Volume, by material and method

RbPaF6 (Cmme). Calculations give 19.1 Å³/atom with r2SCAN+D3(BJ), 19.13 Å³/atom with rVV10, 18 Å³/atom with DFT (r2SCAN), 17.46 Å³/atom with r2SCAN+rVV10 and 18.3 Å³/atom with PET-MAD-S 1.6+D3(BJ) (machine-learned potential). Experiment gives 17.73 Å³/atom (diffraction).

C6H6CrN4S2 (P212121). Calculations give 12.8 Å³/atom with r2SCAN+rVV10. Experiment gives 13.91 Å³/atom (295 K, diffraction).

Ca3Cu3(AsO4)4 (P21/c). Calculations give 13.25 Å³/atom with r2SCAN+U and 13.2 Å³/atom with DFT (r2SCAN). Measurements give 12.87 Å³/atom (diffraction).

Fe2N (P-31m). Calculations give 9.386 Å³/atom with SevenNet-0 (machine-learned potential), 9.263 Å³/atom with PET-OMat-S (machine-learned potential), 9.386 Å³/atom with DFT (PBE) and 8.975 Å³/atom with DFT (PBEsol). Experiment gives 9.75 Å³/atom (diffraction).

Tl2PbHfS4 (C2/c). Calculations give 25.23 Å³/atom with r2SCAN+rVV10. In the lab it is 25.19 Å³/atom (296 K, diffraction).

C5H7CdCl2N3O3 (P-1). Calculations give 11.25 Å³/atom with r2SCAN+rVV10. Measurements give 11.65 Å³/atom (150 K, diffraction).

antifluorite K2ReCl6 (Fm-3m). Calculations give 25.73 Å³/atom with DFT (PBEsol), 28.32 Å³/atom with PET-OMat-S (machine-learned potential), 28.35 Å³/atom with DFT (PBE), 27.84 Å³/atom with hybrid DFT (HSE06), 29.16 Å³/atom with MACE-MPA-0 (machine-learned potential), 26.71 Å³/atom with DFT (r2SCAN) and 25.55 Å³/atom with r2SCAN+rVV10. Experiment gives 26.64 Å³/atom (diffraction).

orthorhombic CoTe2 (Pnnm). Calculations give 21.67 Å³/atom with rev-vdW-DF2, 22.28 Å³/atom with DFT (PBE), 22.05 Å³/atom with r2SCAN+D4, 20.75 Å³/atom with DFT (LDA), 21.75 Å³/atom with MACE-MPA-0 (machine-learned potential), 22.37 Å³/atom with DFT (r2SCAN) and 22 Å³/atom with r2SCAN+rVV10. In the lab it is 21.60 Å³/atom (diffraction).